Computed values

formula	space group	system	method	remark	highest phonon wavenumber at q = 0 (without LO–TO splitting) [1/cm]	experimental value
lithium carbodiimide (Li2CN2)	I4/mmm	(001) biaxial strain, ε = +0.5%	DFT-PBEsol	without LO-TO splitting	2069	unstrained Li2CN2 (I4/mmm): highest zone-centre phonon = 2035 cm⁻¹ (powder, diffuse-reflectance FTIR)
PbSi8C	R3m	-	PET-OMat-S (machine-learned potential)	without LO-TO splitting	730	-
La2Au2Cu	C2/m	-	DFT-PBEsol	without LO-TO splitting	183	-
FeNiAl2	P4/mmm	-	DFT-r2SCAN	doubtful: differences from other cells or methods may come from unequal k-meshes, smearings or other settings; without LO-TO splitting	405	-
C10H10Cl2CdN6O2	P-1	-	rVV10	without LO-TO splitting	3432	-
PdPtSi2	Pmc21	-	SevenNet-l3i5 (machine-learned potential)	without LO-TO splitting	361	-
ordered Ga0.5Al0.5P	P3m1	-	DFT-PBEsol	without LO-TO splitting	459	-
Gd3Pb7	Cmmm	-	DFT-PBEsol	without LO-TO splitting	119	-
Rb5AgO2Se	P4/mmm	-	MACE-MPA-0 (machine-learned potential)	without LO-TO splitting	524	-
Hf2Te3SeCl4	Cm	-	SevenNet-l3i5+D3(BJ) (machine-learned potential)	without LO-TO splitting	281	-
TlNiInF6	P312	-	DFT-PBEsol	doubtful: two programs disagree under PBEsol; without LO-TO splitting	457	-
ZrSn5Ga2O2	Amm2	-	DFT-PBEsol	without LO-TO splitting	536	-